When Hf2Br5I in Amm2 is calculated with DFT (LDA), the density of states within about 0.4 eV of the Fermi level is 0.534 states/eV per atom.
We ran TM on InAuZr (11-20) in P63mc, no. 186 (film thickness 9.1 Å) and found that its density of states within about 0.2 eV of the Fermi level is 0.938 states/eV per atom.
We ran hybrid DFT (HSE06) on Ga4Ag3InS8 in P4/m, no. 83 (remark: doubtful: it includes the strain energy of another functional's geometry) and found that its energy of mixing from InGaS2 and AgGaS2 in the I4/mcm structure is 26.5 meV/atom.
When rubidium oxide (11-20) in R-3m, no. 166 (film thickness 6.3 Å) is calculated with AM05 (remark: doubtful: the cells may differ in a second way, such as a distortion that only some of them made, so their differences needn't come from the stated change), the surface energy is 0.25 J/m².
When ZnInPS in Cm is calculated with DFT-PBEsol, the volume is 22.6 Å³ per atom.
When Au2MnMg in P4/mmm, no. 123 is calculated with MACE-MPA-0 (machine-learned potential), the lowest optical phonon at the zone centre (negative if imaginary) is 64.85 cm⁻¹.
When a sheet of BiTeCl in P63mc (1 layer) is calculated with DFT (LDA), the calculated smallest direct gap is 1.715 eV. Experimentally, bulk BiTeCl (polar hexagonal layered, P63mc) has a band gap of 0.7 eV (optical spectroscopy).
We ran DFT-PBEsol on NiRb3O2 in P42/mnm, no. 136 and found that its magnetic moment is 0.17 μB per atom.
When half-Heusler BiPdYb (110) (film thickness 7.0 Å) is calculated with hybrid DFT (HSE06) (remark: doubtful: it includes the strain energy of another functional's geometry), the surface energy is 0.77 J/m².
When CdBe4Te5 (100) in I-4m2, no. 119 (film thickness 8.1 Å) is calculated with HISS+SOC, the ionization energy is 5.50 eV.
We ran DFT-PBEsol on a (110) surface slab of GaZr2Y (thickness: approx. 8 Å, indexing: ordered cell, substitution: Ti for outermost Zr) and found that its magnetic moment is 0.11 μB per atom.
We ran DFT-PBEsol on a cadmium dopant on a zinc site (Cd_Zn) in ZnPtSr in Pnma, no. 62 (doped with 25% cadmium) and found that its density of states within about 0.4 eV of the Fermi level is 0.349 states/eV per atom.
We ran hybrid DFT (HSE06) on a bismuth dopant on a manganese site (Bi_Mn) in MnCl2Br2 in P-1, no. 2 (substituted fraction x = 1/6) (remark: doubtful) and found that its calculated widest gap near the Fermi level is 0.978 eV and its calculated gap between filled and empty levels is 0.978 eV.
When a silicon dopant on a bismuth site (Si_Bi) in BiCu2O4 in C2/c, no. 15 (substituted fraction x = 1/4) is calculated with DFT-PBEsol (remark: doubtful: it relaxed to a cell whose proportions differ from the given one's by over 8%), the substitution energy is -1.87 eV.
When IrBa3O6 (010) in C2/m, no. 12 (film thickness 6.0 Å) is calculated with hybrid DFT (HSE06) (remark: not the ground state), the largest spin moment on one atom is 1.309 μB.
When AgMnBr3 in C2/m is calculated with DFT (r2SCAN), the formation energy is -1.03 eV per atom.